hexagonal Ba$_3$Te$_2$O$_9$ (P6$_3$/mmc)
functional: DFT-r2SCAN
remark: without LO-TO splitting
top zone-centre optical mode: 764 cm⁻¹

monoclinic CrCuBaTe$_3$ (P2$_1$/m)
functional: r²SCAN+rVV10
remark: without LO-TO splitting
top zone-centre optical mode: 226 cm⁻¹

monoclinic C$_5$H$_6$BiCl$_4$N (Cc)
functional: r²SCAN+rVV10
remark: without LO-TO splitting
top zone-centre optical mode: 3373 cm⁻¹

monoclinic CdSO4·H2O (P21/c, no. 14)
functional: DFT-r2SCAN
remark: without LO-TO splitting
top zone-centre optical mode: 3303 cm⁻¹

InGa2N3 (Cc)
functional: DFT-r2SCAN
remark: without LO-TO splitting
top zone-centre optical mode: 664 cm⁻¹

cubic CuSbF$_6$ (Fm$\bar{3}$m)
functional: DFT-r2SCAN
remark: has imaginary modes; without LO-TO splitting
top zone-centre optical mode: 531 cm⁻¹

triclinic Zr$_3$La$_4$O$_{12}$ (P1)
functional: DFT-r2SCAN
remark: without LO-TO splitting
top zone-centre optical mode: 681 cm⁻¹

CaV3O7 (Pnma)
functional: r²SCAN+U
remark: without LO-TO splitting
top zone-centre optical mode: 1068 cm⁻¹

Rb2PdC2 (P-3m1)
functional: DFT-r2SCAN
remark: without LO-TO splitting
top zone-centre optical mode: 1863 cm⁻¹
expt.: highest zone-centre phonon = 1842 cm⁻¹ (powder, Raman)

eta-Co$_6$W$_6$C
functional: DFT-r2SCAN
remark: without LO-TO splitting
top zone-centre optical mode: 636 cm⁻¹

tetragonal FeSrF$_4$ (I4/mcm)
functional: r²SCAN+U
remark: without LO-TO splitting
top zone-centre optical mode: 463 cm⁻¹

hexagonal Bi$_2$SrO$_6$ (P6$_3$/mcm)
functional: DFT-r2SCAN
remark: without LO-TO splitting
top zone-centre optical mode: 578 cm⁻¹